DFT results

Q: What does MACE-MPA-0 (machine-learned potential) give for Ga₂CoFe₃V₂ (R3m, #160)?
A: The volume per atom is 11.9 A^3/atom.

Task: estimate the DFT-PBEsol result for PbZrO3 (Amm2) (+0.75% uniaxial strain along [010]).
Answer: lowest zone-centre optic mode frequency (negative when imaginary) -70.14 cm⁻¹

Experimentally, AgRbF3 (I4/mcm) has a volume of 16.94 Å³/atom (diffraction).
Q: What does DFT-PBE give for AgRbF₃ (Pm-3m, #221) (started as I4/mcm)?
A: The volume per atom is 17.6 A^3/atom.

Task: estimate the PET-OMat-S+D3(BJ) (machine-learned potential) result for lithium orthotitanate (Li₄TiO₄) (Cmcm, #63) (+1% uniaxial strain along [001], other dimensions held).
Answer: total energy per atom referenced to zero strain 0.492 meV per atom and uniaxial stress (tension positive) 1.586 GPa

Task: estimate the DFT (LDA) result for HfZrMo2N4 (P-6m2).
Answer: computed band gap 0.00 eV

When Sb2Te3 (layered quintuple-layer structure, R-3m) is measured, the band gap is 0.2 eV (scanning tunneling spectroscopy).
Q: What does HSE06@PBE give for antimony(III) telluride (Sb₂Te₃) (Pnma, #62) (remark: doubtful)?
A: The computed band gap is 0.66 eV.

Task: estimate the DFT-PBEsol result for HfWO5 (Pmn21) (at 6 GPa).
Answer: lattice parameter a 3.797 Å, b-axis length 3.855 Å, length of lattice vector c 13.08 Å, calculated density 7.675 g/cm³, average nearest-neighbor distance ⟨d_NN⟩ 1.881 Å and Hf-site bond length averaged over the 5 nearest neighbours 2.007 Å

In the lab, TbP (Fm-3m) shows a volume of 23.00 Å³/atom (diffraction).
Q: What does SevenNet-l3i5 (machine-learned potential) give for terbium phosphide (TbP) (I4/mmm, #139)?
A: The volume per atom is 23.1 A^3/atom.

Q: What does DFT-PBEsol give for MgZn6O7 (R3m) (+1% biaxial strain in the (0001) plane)?
A: The electron effective mass m* is 0.15 m0.

Task: estimate the MACE-MPA-0 (machine-learned potential) result for Sr2TiRuO6 (I4/m) (+1.6% biaxial strain in the (001) plane).
Answer: volume per atom 12.7 A^3/atom

Task: estimate the MS2 result for ZrPbSr₂O₆ (Fm-3m, #225).
Answer: computed direct gap E_g,dir 3.074 eV

Q: What does DFT-PBE give for Sr2TiN2F2 (I4/mmm) (at 10 GPa)?
A: The volume per atom is 14.0 A^3/atom.

When CsI (Pm-3m) is measured, the volume is 47.62 Å³/atom (diffraction).
Task: estimate the MACE-MPA-0 (machine-learned potential) result for rock salt cesium iodide.
Answer: volume per atom 58.1 A^3/atom

Experiment gives FeCo2Ge (Fm-3m) a saturation moment per atom of 1.435 μB (full-Heusler).
Task: estimate the DFT-PBE result for Heusler FeCo₂Ge.
Answer: net magnetic moment μ 1.40 μB/atom

Task: estimate the DFT-PBE result for Nb₂AsP (Cm, #8).
Answer: lattice parameter a 12.07 Å, b-axis length 3.412 Å, length of lattice vector c 10.21 Å, calculated density 7.198 g/cm³, average nearest-neighbor distance ⟨d_NN⟩ 2.561 Å and angle between the a and c axes of the conventional cell 106.3 °

Q: What does PET-OMAD-S+D3(BJ) (machine-learned potential) give for Ga3AlP3As (Cm) (+2.4% biaxial strain in the (001) plane)?
A: The total energy per atom referenced to zero strain is 8.234 meV per atom and the average in-plane stress (σ_xx + σ_yy)/2 (tensile > 0) is 2.632 GPa.

Experiment gives Si0.75Ge0.25 (diamond-type random alloy, Fd-3m) a highest zone-centre phonon of 502 cm⁻¹ (film, 300 K, Raman scattering).
Q: What does GFN1-xTB (tight binding) give for GeSi3 (P3m1) (-1.2% biaxial strain in the (0001) plane) (remark: without LO-TO splitting)?
A: The highest-frequency Γ mode without LO–TO splitting is 462 cm⁻¹.

Task: estimate the PBE+D3(BJ) result for GaVS2Se2 (Pm) (+2.4% shear strain between [001] and [010]).
Answer: density of states within about 0.2 eV of the Fermi energy 0.485 states/eV per atom, spin polarization near the Fermi level 18.09 %, total energy per atom referenced to zero strain 1.192 meV per atom and τ_shear 0.798 GPa

Task: estimate the PET-OMat-S (machine-learned potential) result for Ni₄YTb (F-43m, #216) (+1% biaxial strain in the (001) plane).
Answer: volume per atom 15.4 A^3/atom

Task: estimate the WC result for Al₂YLaO₆ (I-42m, #121) (remark: doubtful: it includes the strain energy of another functional's geometry).
Answer: formation enthalpy -3.38 eV atom⁻¹

Q: What does DFT-PBE give for a sheet of SnBiGaSe4?
A: The computed direct gap E_g,dir is 0.665 eV.

Task: estimate the DFT-PBEsol result for In7GaAs6Sb2 (Pm) (+0.8% biaxial strain in the (100) plane).
Answer: volume per atom 29.3 A^3/atom

Q: What does DFT-PBEsol give for VBiSe₄ (P2₁/m, #11) (started as P21)?
A: The calculated density is 5.239 g/cm³, the average nearest-neighbor distance ⟨d_NN⟩ is 2.354 Å, the lattice parameter a is 6.204 Å, the length of lattice vector c is 6.569 Å, the angle between the a and c axes of the conventional cell is 115.2 ° and the shortest Bi–X distance (X any atom) is 2.771 Å.

Q: What does MACE-MPA-0 (machine-learned potential) give for AlFeBi₂O₆ (R3, #146)?
A: The Voigt–Reuss–Hill shear modulus is 48.40 GPa, the VRH-averaged elastic modulus E is 125.8 GPa, the elastic stiffness constant C11 is 220.6 GPa, the elastic stiffness constant C12 is 106.3 GPa, the elastic stiffness constant C13 is 38.18 GPa and the elastic stiffness constant C33 is 164.8 GPa.